Simulation summary

| Formula | Space group | Case | Theory | Result | experiment |
|---|---|---|---|---|---|
| S1 Se1 Sn1 | P-3m1, trigonal | - | HSE06 | theoretical band-gap energy 1.04 eV | S1 Se1 Sn1 (alloy, P-3m1): band gap 1.59 eV (nanostructure, diffuse reflectance) |
| Ge1 O6 Zr2 | Immm, orthorhombic | - | LDA | lowest Γ-point phonon frequency excluding acoustic modes (imaginary reported as negative) -296.7 cm-1 | - |
| arsenic tritelluride | - | 2D sheet, biaxial strain ε∥ = +1.6% | CHGNet 0.3.0 (machine-learned potential) | lowest Γ-point phonon frequency excluding acoustic modes (imaginary reported as negative) -43.02 cm-1 | - |
| Mo1 S4 Sn1 | P2/m, monoclinic | - | rev-vdW-DF2 | volume 20.6 Å³ per atom | - |
| ZrTi2GeO8 | P2 | +3% uniaxial strain along [010] | LDA | me* 0.89 m₀ | - |
| Al5PAs4 | R3m | - | PET-OMat-S (machine-learned potential) | lowest Γ-point phonon frequency excluding acoustic modes (imaginary reported as negative) 53.03 cm-1 | - |
| α-SnSe | Pnma | - | GW (G0W0@PBE) | theoretical direct band gap 0.986 eV | smallest direct gap 1.05 eV (orthorhombic layered Pmcn, 300 K, polarised white-light reflection/transmission) |
| Hf1 Ir1 O8 Ru2 | Pmmm, orthorhombic | ε_biax = +3% in the (100) plane | PBE | unit-cell edge length a 3.111 Å; b-axis lattice constant 6.732 Å; c 6.752 Å; density ρ 8.231 g/cm^3; mean nearest-neighbour distance 2.024 Å; smallest first-neighbour distance of iridium 2.022 Å | - |